How well do first-principles methods describe wurtzite CuI?

Lattice constant a
- calculated, DFT-PBEsol: 4.19 Å
- calculated, DFT-r2SCAN: 4.244 Å
- calculated, PBE+D3(BJ): 4.206 Å
- calculated, DFT-PBE: 4.288 Å
- calculated, r2SCAN+D3(BJ): 4.211 Å
- measured: 4.31 Å (hP4)

Volume
- calculated, PBE+D4: 27.61 Å³/atom
- calculated, DFT (LDA): 25.56 Å³/atom
- calculated, SevenNet-0 (machine-learned potential): 27.75 Å³/atom
- calculated, DFT-PBEsol: 26.24 Å³/atom
- calculated, MS2: 26.8 Å³/atom
- calculated, MACE-MPA-0 (machine-learned potential): 28.18 Å³/atom
- calculated, MACE-MPA-0+D3(BJ) (machine-learned potential): 26.61 Å³/atom
- calculated, DFT-r2SCAN: 27.32 Å³/atom
- calculated, PET-OMAD-S (machine-learned potential): 26.42 Å³/atom
- calculated, r2SCAN+rVV10: 26.73 Å³/atom
- calculated, DFT-PBE: 28.12 Å³/atom
- calculated, WC: 26.68 Å³/atom
- calculated, PET-MAD-S 1.6+D3(BJ) (machine-learned potential): 26.64 Å³/atom
- calculated, DFT-HSE06: 28.26 Å³/atom
- measured: 28.51 Å³/atom (diffraction)

Lattice constant c
- calculated, r2SCAN+D3(BJ): 6.95 Å
- calculated, PBE+D3(BJ): 6.95 Å
- calculated, DFT-r2SCAN: 6.994 Å
- calculated, DFT-PBE: 7.058 Å
- calculated, DFT-PBEsol: 6.903 Å
- measured: 7.09 Å (diffraction)